DFT results

Rh3PbBiS2 [#166] was studied in r2SCAN (remark: the magnetic order is undecided), where its maximum on-site magnetic moment equals 0.17 μ_B, its saturation magnetisation μ_0M_s equals 0.05 T and its magnitude of the spin polarization at the Fermi level equals 13 %.
calcium diazenide [#139] was studied in r2SCAN, where its maximum on-site magnetic moment equals 0.25 μ_B, its saturation magnetisation μ_0M_s equals 0.00 T, its magnitude of the spin polarization at the Fermi level equals 0.00 % and its energy by which FM order is favored over the best competing order equals -43 meV per magnetic atom.
Within r2SCAN+U, CuPt2VO7 [#2] is found to have a maximum on-site magnetic moment of 0.75 μ_B, a saturation magnetisation μ_0M_s of 0.00 T and an energy by which FM order is favored over the best competing order of -17 meV per magnetic atom.
Ca3Fe2O7 [Cmc21] was studied in r2SCAN (remark: the magnetic order is undecided), where its maximum on-site magnetic moment equals 3.14 μ_B, its saturation magnetisation μ_0M_s equals 0.00 T, its magnitude of the spin polarization at the Fermi level equals 0.00 % and its energy by which FM order is favored over the best competing order equals -1 meV per magnetic atom.
Within r2SCAN+D4, Pu2Te5 [#63] (remark: the magnetic order is undecided) is found to have a maximum on-site magnetic moment of 5.03 μ_B, a saturation magnetisation μ_0M_s of 0.54 T and a magnitude of the spin polarization at the Fermi level of 77 %.
Within r2SCAN, Dy6ReO12 [#14] (remark: 4f moments left out; the magnetic order is undecided) is found to have a maximum on-site magnetic moment of 0.39 μ_B, a saturation magnetisation μ_0M_s of 0.05 T and an energy by which FM order is favored over the best competing order of 0.0 meV per magnetic atom.
Cu4ZnPt3O8 [C2/m] was studied in r2SCAN+U, where its maximum on-site magnetic moment equals 0.67 μ_B, its saturation magnetisation μ_0M_s equals 0.00 T and its energy by which FM order is favored over the best competing order equals -10 meV per magnetic atom.
Within r2SCAN, CaNi2O4 [#11] is found to have a maximum on-site magnetic moment of 0.77 μ_B, a saturation magnetisation μ_0M_s of 0.00 T and an energy by which FM order is favored over the best competing order of -82 meV per magnetic atom.
Within r2SCANh, Na2CuTiO4 [#2] (remark: the magnetic order is undecided) is found to have a maximum on-site magnetic moment of 0.71 μ_B, a saturation magnetisation μ_0M_s of 0.00 T and an energy by which FM order is favored over the best competing order of 0.0 meV per magnetic atom.
NiPt3O4 [Cmmm] was studied in r2SCAN+U (remark: the magnetic order is undecided), where its maximum on-site magnetic moment equals 1.47 μ_B, its saturation magnetisation μ_0M_s equals 0.18 T, its magnitude of the spin polarization at the Fermi level equals 41 % and its energy by which FM order is favored over the best competing order equals 3 meV per magnetic atom.
Within r2SCAN+U, BaCr2Si2O7 [Pnma] is found to have a maximum on-site magnetic moment of 2.99 μ_B, a saturation magnetisation μ_0M_s of 0.00 T and an energy by which FM order is favored over the best competing order of -48 meV per magnetic atom.
Within r2SCAN, LiNi3O4 [#221] is found to have a maximum on-site magnetic moment of 1.43 μ_B, a saturation magnetisation μ_0M_s of 0.00 T, a magnitude of the spin polarization at the Fermi level of 0.00 % and an energy by which FM order is favored over the best competing order of -25 meV per magnetic atom.
Within r2SCAN+U, V2O(PO4) [I41/amd] is found to have a maximum on-site magnetic moment of 1.92 μ_B, a saturation magnetisation μ_0M_s of 0.65 T and a magnitude of the spin polarization at the Fermi level of 100 %. In experiments on V2O(PO4) (C2/c), the ordered moment is 1.4 μB (single crystal, for V, 4 K, single-crystal neutron diffraction). In experiments on VP0.5O2.5 (alloy, C2/c), the saturation moment per atom is 0.0775 μB (2 K, magnetisation).
Within r2SCAN, CaNiC [#131] is found to have a maximum on-site magnetic moment of 0.46 μ_B, a saturation magnetisation μ_0M_s of 0.00 T and an energy by which FM order is favored over the best competing order of -13 meV per magnetic atom.
Mn2IrO6 [#136] was studied in r2SCAN+U, where its maximum on-site magnetic moment equals 2.94 μ_B, its saturation magnetisation μ_0M_s equals 0.65 T, its magnitude of the spin polarization at the Fermi level equals 100 % and its energy by which FM order is favored over the best competing order equals 31 meV per magnetic atom.
Within r2SCAN+U, Ni11V2O16 [#8] (remark: the magnetic order is undecided) is found to have a maximum on-site magnetic moment of 1.66 μ_B, a saturation magnetisation μ_0M_s of 0.33 T and an energy by which FM order is favored over the best competing order of -70 meV per magnetic atom.
Within r2SCAN+U, lithium nickel oxide [#12] is found to have a maximum on-site magnetic moment of 0.97 μ_B, a saturation magnetisation μ_0M_s of 0.00 T and an energy by which FM order is favored over the best competing order of -6 meV per magnetic atom.
BaCrTeO6 [#5] was studied in r2SCAN, where its maximum on-site magnetic moment equals 1.64 μ_B, its saturation magnetisation μ_0M_s equals 0.00 T and its energy by which FM order is favored over the best competing order equals -4 meV per magnetic atom.
Within r2SCAN+U, BiFeO4 [#109] is found to have a maximum on-site magnetic moment of 3.99 μ_B, a saturation magnetisation μ_0M_s of 0.00 T and an energy by which FM order is favored over the best competing order of -104 meV per magnetic atom.
Within r2SCAN, Th2VN3 [#71] is found to have a maximum on-site magnetic moment of 1.25 μ_B, a saturation magnetisation μ_0M_s of 0.00 T, a magnitude of the spin polarization at the Fermi level of 0.00 % and an energy by which FM order is favored over the best competing order of -84 meV per magnetic atom.
CsSr2As [#166] was studied in r2SCAN+rVV10, where its maximum on-site magnetic moment equals 0.16 μ_B, its saturation magnetisation μ_0M_s equals 0.07 T and its magnitude of the spin polarization at the Fermi level equals 38 %.
FeCoPd2 [#123] was studied in r2SCAN, where its maximum on-site magnetic moment equals 3.25 μ_B, its saturation magnetisation μ_0M_s equals 1.27 T, its magnitude of the spin polarization at the Fermi level equals 63 % and its energy by which FM order is favored over the best competing order equals 36 meV per magnetic atom.
MnCo2Al3 [#123] was studied in r2SCAN, where its maximum on-site magnetic moment equals 2.78 μ_B, its saturation magnetisation μ_0M_s equals 0.00 T, its magnitude of the spin polarization at the Fermi level equals 0.00 % and its energy by which FM order is favored over the best competing order equals -17 meV per magnetic atom.
Within r2SCAN+U, K3MoO4 [#14] (remark: the magnetic order is undecided) is found to have a maximum on-site magnetic moment of 0.39 μ_B, a saturation magnetisation μ_0M_s of 0.08 T and an energy by which FM order is favored over the best competing order of 0.0 meV per magnetic atom.